Benchmark for C2H7NO2S (P21/c)

Volume: calculated: r2SCAN+rVV10 8.94 Å³/atom | measured: 9.47 Å³/atom (150 K, diffraction)